We ran r²SCAN on CoPd₂IrGe₈ (C2, monoclinic) and found that its average of the 9 shortest interatomic distances from the Ir site is 2.622 angstrom.
When Mg₅SSeTe₃ (R3m, rhombohedral) (-1.2% strain applied along the [1-100] axis) is calculated with r²SCAN, the directionally averaged hole effective mass (harmonic mean) is 0.561 m₀, the strain-induced change in total energy is 0.596 meV atom⁻¹ and the uniaxial stress σ (positive in tension) is -0.522 GPa.
When Ni₄Ru₃Al (Pmmm, orthorhombic) (under biaxial strain of -1.5% in the (001) plane) is calculated with r²SCAN, the lattice parameter a is 3.583 angstrom, the unit-cell parameter b is 3.584 angstrom, the lattice parameter c is 7.391 angstrom, the ρ_calc is 9.885 g/cm^3, the mean NN distance is 2.534 angstrom and the shortest center-to-vertex distance in the Al coordination polyhedron is 2.534 angstrom.
When InB2Al2P5 (C2221) is calculated with optPBE-vdW (remark: doubtful: it includes the strain energy of another functional's geometry), the E_form is -0.22 eV per atom.
When Y₂ZnIn (Fm-3m, cubic) is calculated with PBEsol, the N(E) within ~0.2 eV of EF is 0.732 states/eV per atom, the average Fermi velocity is 3.102 10⁵ m/s and the total-energy difference E − E_P4/mmm is 14.99 meV atom⁻¹.
When C₅H₃Br₂N (Fmm2, orthorhombic) is calculated with GW (G₀W₀@r2SCAN), the calculated smallest direct gap is 6.320 eV.
We ran r2SCAN+D4 on C₂₂H₁₂S₂ (P2₁, monoclinic) (at p = 6 GPa) and found that its effective mass of electrons is 1.36 m₀.
We ran PBE0@PBE on rosiaite-type lead metaantimonate (-4.5% biaxial (0001) strain at constant perpendicular cell length) and found that its calculated electronic band gap is 4.30 eV. Experiment gives unstrained PbSb2O6 (P-31m) a band gap of 3.54 eV (powder, UV-vis diffuse reflectance).
When UCu2Ge2 (I4/mmm) is calculated with r²SCAN, the E_form is -0.34 eV per atom.
When KYS₂ (P6₃/mmc, hexagonal) is calculated with PBEsol, the calculated smallest direct gap is 2.878 eV.
We ran LDA on CdHfF₆ (P4/mmm, tetragonal) (remark: without LO-TO splitting) and found that its highest Γ-point phonon frequency is 681 1/cm.
When PuRh₃ (Pm-3m, cubic) (under biaxial strain of +1% in the (110) plane) is calculated with LAK, the N(E) within ~0.2 eV of EF is 4.162 states/eV per atom and the average Fermi velocity is 1.076 10⁵ m/s.